Computed values

BaPdSn2Bi [I4mm, no. 107] by DFT-r2SCAN => atomic volume 28.7 Å^3/atom
CsAlGeTe3 [Cmcm, no. 63] by r2SCAN+rVV10 => atomic volume 34.6 Å^3/atom
K3BAs2 [C2/c, no. 15] by r2SCAN+rVV10 => atomic volume 30.3 Å^3/atom
ThSn2 [Cmcm, no. 63] by r2SCAN+rVV10 => atomic volume 28.2 Å^3/atom [observed: volume 27.79 Å³/atom (diffraction)]
Sc(SCN)S [P21/m, no. 11] by r2SCAN+rVV10 => atomic volume 22.2 Å^3/atom
SrPtGe [P213, no. 198] by DFT-r2SCAN => atomic volume 24.2 Å^3/atom
Li3Cu [Pm-3m, no. 221] by DFT-r2SCAN => atomic volume 15.2 Å^3/atom
Na6YBi3 [Immm, no. 71] by r2SCAN+rVV10 => atomic volume 28.2 Å^3/atom
La2InBi4 [P-4m2] by r2SCAN+rVV10 => atomic volume 32.7 Å^3/atom
NaTl2GaSb2 [Ibam, no. 72] by r2SCAN+rVV10 => atomic volume 28.9 Å^3/atom
SnS2 [I41/amd, no. 141] by r2SCAN+rVV10 => atomic volume 24.6 Å^3/atom
Bi2In2Te3Se2 [R-3m, no. 166] by r2SCAN+rVV10 => atomic volume 32.7 Å^3/atom
Sr6MgH12Br2 [P-3, no. 147] by DFT-r2SCAN => atomic volume 15.7 Å^3/atom
Sr2Y5As4 [P-3m1, no. 164] by DFT-r2SCAN => atomic volume 31.4 Å^3/atom
SnP2S6 [R3, no. 146] by HSE06+D3 => atomic volume 21.5 Å^3/atom
ZrTi2Ta [C2/m] by DFT-r2SCAN => atomic volume 18.9 Å^3/atom
Rb2S3 [Cmc21, no. 36] by r2SCAN+rVV10 => atomic volume 29.5 Å^3/atom [observed: volume 30.28 Å³/atom (diffraction)]
MgZnMo3O8 [P63mc, no. 186] by DFT-r2SCAN => atomic volume 10.9 Å^3/atom
RbLi2AcF6 [P4/mmm, no. 123] by DFT-r2SCAN => atomic volume 12.6 Å^3/atom
Th2SnN2S2 [R-3m, no. 166] by DFT-r2SCAN => atomic volume 21.0 Å^3/atom
AuThTe5 [Cmcm, no. 63] by r2SCAN+rVV10 => atomic volume 35.0 Å^3/atom
FeAlO2(OH)2 [Pm, no. 6] by r2SCAN+rVV10 => atomic volume 7.6 Å^3/atom
Cs2CaZnF6 [Fm-3m] by DFT-r2SCAN => atomic volume 16.6 Å^3/atom
LaPt3Cd4 [P4/mmm, no. 123] by DFT-PBEsol => atomic volume 21.3 Å^3/atom
Sr3WN4 [P-421c] by DFT-r2SCAN => atomic volume 17.3 Å^3/atom
Ca2Sn2GeTe5 [R-3m, no. 166] by DFT-r2SCAN => atomic volume 31.4 Å^3/atom
Al(SCN)S [Pmn21] by r2SCAN+rVV10 => atomic volume 19.1 Å^3/atom
Li4TiGe3B4O16 [P2] by DFT-r2SCAN => atomic volume 10.2 Å^3/atom
YRh3Zn2 [Cmmm, no. 65] by DFT-r2SCAN => atomic volume 16.4 Å^3/atom
Li2PbO3 [C2/c] by DFT-r2SCAN => atomic volume 10.7 Å^3/atom
VRh [Cmmm, no. 65] by DFT-PBE => atomic volume 13.7 Å^3/atom [observed: VRh (P4/mmm): volume 13.58 Å³/atom (diffraction)]
LiNbWO6 [P3] by DFT-PBEsol => atomic volume 10.8 Å^3/atom [observed: LiNbWO6 (P-421m): volume 11.29 Å³/atom (diffraction)]